disilicon carbide (Si$_{2}$C) (P3m1); SCAN; calculated E$_{gap}$: 0.00 eV
ordered CsSn$_{0.5}$Ge$_{0.5}$I$_{3}$ (P4/m), -3% [100] uniaxial strain, lateral dimensions fixed; GGA-PBEsol (remark: doubtful: the gap is so narrow that the bands may be crossed or inverted); calculated E$_{gap}$: 0.04 eV [measured: CsSn0.5Ge0.5I3 (alloy, R3m): band gap 1.5 eV (film, optical absorption)]
Ge4SSe2Te (Pm), +2% biaxial strain in the (001) plane; GW (G0W0@PBE); calculated E$_{gap}$: 1.05 eV
CuSc$_{2}$PbO$_{6}$ (P$\bar{6}$m2); GGA-PBE; calculated E$_{gap}$: 0.00 eV
Zr$_{3}$Nb$_{2}$C$_{5}$ (I4/mmm); r²SCAN; calculated E$_{gap}$: 0.00 eV
Zr$_{3}$WMo$_{2}$N$_{6}$ (P3m1), under 20 GPa; LAK; calculated E$_{gap}$: 0.00 eV
wurtzite magnesium oxide; GGA-PBE; calculated E$_{gap}$: 3.04 eV [measured: MgO (Fm-3m): band gap 7.8 eV (direct)]
ordered PtIn$_{1.5}$Ga$_{0.5}$ (P$\bar{4}$m2), under 4.5 GPa; GGA-PBEsol; calculated E$_{gap}$: 0.00 eV